Computed values

According to r2SCAN+rVV10, α-PbO2-type SnO<sub>2</sub> (space group #60) has a compression modulus of 204 GPa. Experimentally, it has a bulk modulus of 208 GPa (powder, X-ray diffraction in a diamond anvil cell). According to r2SCAN meta-GGA, the (321) surface of Fe4Ge (space group I4/m) has a specific surface energy of 2.06 J m-2. At the r2SCAN meta-GGA level, a (30-31)-oriented intermetallic Zr<sub>3</sub>In surface (space group #194) shows a specific surface energy of 1.68 J m-2. At the r2SCAN+D4 level, the (01-15) surface of yttrium copper selenide Y<sub>2</sub>Cu<sub>2</sub>Se (space group #166) shows a specific surface energy of 1.07 J m-2. At the r2SCAN meta-GGA level, the gadolinium iron boride GdFe<sub>4</sub>B (space group #191) shows a compression modulus of 146 GPa. At the linear response in r2SCAN level, intermetallic YNi<sub>4</sub>In<sub>6</sub> (space group #187) (spin-orbit: if heavy) shows an EPC constant λ (r2SCAN, SOC-corrected where applicable) of 0.40. According to Meep, on r2SCAN+rVV10, the thulium cobalt carbide TmCoC (space group #131) has a polarization extinction ratio (PER) of the wire grid at 248 nm of 17.8 dB and a WGP transmittance at 248 nm of 44 %. According to perturbation theory (r2SCAN), wurtz-kesterite Ag<sub>2</sub>ZnSiS<sub>4</sub> has an ε<sub>∞</sub> (AMSET input) of 5.8. According to r2SCAN meta-GGA, Sr2Fe3O3Se2 (space group Pbam) has a volume of 15.8 Å^3/atom. At the r2SCAN meta-GGA level, the lanthanum cerium oxide La<sub>4</sub>Ce<sub>7</sub>O<sub>20</sub> (space group #2) (remark: without LO-TO splitting) shows a top zone-centre optical mode of 588 cm-1. At the r2SCAN+rVV10 level, Sr2Au3Bi (space group Fmmm) shows a volume of 27.2 Å^3/atom. At the r2SCANh level, YBiO4 (space group P2/c) shows a theoretical E<sub>g</sub> of 2.21 eV. At the phonons alone in r2SCAN, at 300 K level, hexagonal NbSi<sub>2</sub> shows a r2SCAN electron mean free path at 300 K of 8.1 nm. At the r2SCAN meta-GGA level, HfSnO4 (space group Cmmm) shows a lattice thermal conductivity along the most conductive direction at 300 K (BTE, r2SCAN) of 46.77 W/(m·K). According to r2SCAN meta-GGA, Er<sub>4</sub>O<sub>4</sub>S<sub>3</sub> (space group #38) has an a-axis lattice thermal conductivity at 300 K (r2SCAN, phonon BTE) of 7.73 W/(m·K), a lattice thermal conductivity along the b axis at 300 K (BTE, r2SCAN) of 9.78 W/(m·K), a κ<sub>L</sub>,c(300 K) from DFT (r2SCAN) + phonon BTE of 3.56 W/(m·K), a phonon mean free path at 50% cumulative lattice thermal conductivity at 300 K (BTE, r2SCAN) of 25.5 nm, a mean κ<sub>lat</sub> at 300 K with no phonon–isotope scattering (r2SCAN phonon BTE) of 7.07 W/(m·K) and a r2SCAN BTE 4ph share of heat-carrying phonon scattering at T = 300 K of 5.9 %. According to r2SCAN with independent particles and HSE06's gap, where absorption reaches 1 per μm, chalcopyrite AgGaTe<sub>2</sub> (gap: HSE06, wavelength: 440, thickness: 500) has a photon energy at α = 1 × 10⁴ cm⁻¹ of 1.33 eV. According to r2SCAN meta-GGA, intermetallic YCu<sub>4</sub>Zn<sub>2</sub> (space group #139) has a r.m.s. velocity on the Fermi surface of 5.98 10⁵ m/s, an a-axis plasma frequency of 5.59 eV, an ω<sub>p</sub> (E ∥ b) of 5.59 eV and an ω<sub>p</sub>,c of 5.40 eV. At the r2SCAN, at 0 K, by one route level, MgZn4Se5 (space group Cmc21) shows a P<sub>sp</sub> of 56.0 μC cm⁻². At the HSE06 with spin-orbit coupling where it matters, over all directions level, the silver zinc gallium selenide AgZn<sub>2</sub>GaSe<sub>4</sub> (space group #8) shows an average electron effective mass of 0.14 mₑ. At the HSE06 hybrid DFT level, the hafnium vanadium oxide HfV<sub>2</sub>O<sub>6</sub> (space group #60) (temperature: 300) shows a relative weight of the four-phonon channel in the scattering of phonons that carry heat, from HSE06-based Boltzmann transport at 300 K of 4.5 % and a Λ<sub>50</sub> at 300 K (phonon BTE, HSE06) of 13.4 nm. According to Meep, on r2SCAN with the gap of HSE06, BaLaMgRuO<sub>6</sub> (space group #82) has a polarization extinction ratio (PER) of the wire grid at 365 nm of 4.0 dB and a WGP transmittance at 365 nm of 86 %. According to r2SCANh, the potassium sodium gallium oxide KNa<sub>2</sub>GaO<sub>3</sub> (space group #62) has a static ε<sub>r</sub> of 12.9. At the r2SCAN's bands fitted to HSE06's (with spin-orbit coupling) level, NaMg(SO<sub>4</sub>)F·2H<sub>2</sub>O (space group #11) shows a band-gap energy of the bands employed, from HSE06 with spin-orbit coupling (SOC) of 7.05 eV. At the r2SCAN meta-GGA level, MnNiAs (space group P-62m) shows a modulus of rigidity (G) of 52 GPa and a modulus of elasticity in tension of 136 GPa. According to r2SCAN meta-GGA, the titanium gallium nitride Ti<sub>3</sub>Ga<sub>2</sub>N (space group #213) has a total magnetic moment per atom of 0.00 μB per atom. According to Boltzmann equation in PET-OMat, on a structure that the potential relaxed and DFT didn't, pyrochlore Nd<sub>2</sub>Pt<sub>2</sub>O<sub>7</sub> (temperature: 300) has a coherence fraction κ<sub>C</sub>/κ<sub>L</sub> at 300 K (MLIP, BTE) of 4.97 %, a 4-phonon scattering normalised by total scattering for heat-transporting modes at 300 K (phonon Boltzmann equation, MLFF) of 11.7 %, a phonon mean free path at which the normalized cumulative κ<sub>L</sub> reaches 0.5 (BTE with an MLFF, T = 300 K) of 73.0 nm, a κ<sub>L</sub> along a at 300 K (MLIP, BTE) of 9.68 W/(m·K), a lattice contribution to the thermal conductivity along b at 300 K (Boltzmann transport, ML interatomic potential) of 9.68 W/(m·K) and a κ<sub>L</sub>,c(300 K) from MLIP + phonon BTE of 9.68 W/(m·K). At the r2SCANh level, the sodium zinc gallium telluride NaZn<sub>2</sub>GaTe<sub>4</sub> (space group #121) shows a theoretical E<sub>g</sub> of 2.02 eV. According to linear response in r2SCAN, the dysprosium rhodium silicide DyRhSi (space group #62) has an electron-phonon coupling strength of 0.43. At the r2SCAN+U level, the manganese vanadium oxide Mn<sub>2</sub>VO<sub>5</sub> (space group #15) shows a total magnetic moment per atom of 0.00 μB per atom. At the r2SCAN meta-GGA level, a (1 3 -1)-oriented intermetallic Ni<sub>2</sub>Pd<sub>3</sub> surface (space group #15) shows a specific surface energy of 1.72 J m-2. At the r2SCAN meta-GGA level, La2Y2Rh3 (space group I213) shows a r2SCAN square-wire resistivity ρ (w = 8 nm, T = 300 K, any SOC correction included) of 159.8 μΩ-cm, an electron Drude lifetime τ<sub>D</sub> at T = 300 K from r2SCAN, with spin–orbit correction if any of 6.3 fs, an electrical resistivity due to phonon scattering at 77 K in the Ziman approximation, using r2SCAN with any correction for spin-orbit interaction of 29.66 μΩ-cm, an unscreened plasma frequency (r2SCAN, spin-orbit corrected where applicable) of 2.42 eV, a relative increase in electron-phonon resistivity with temperature at 300 K in r²SCAN (spin-orbit correction included, if any) of 0.340 % per K and a maximum-to-minimum directional resistivity ratio of 1.00. According to r2SCAN meta-GGA, intermetallic Hf<sub>2</sub>VAl<sub>3</sub> (space group #166) has a maximum local magnetic moment of 1.91 Bohr magnetons, a volume magnetization μ<sub>0M</sub> of 0.00 T, an absolute DOS spin polarization at E<sub>F</sub> of 0.00 % and an energy gain of the FM state over the most stable alternative spin configuration of -292 meV per magnetic atom.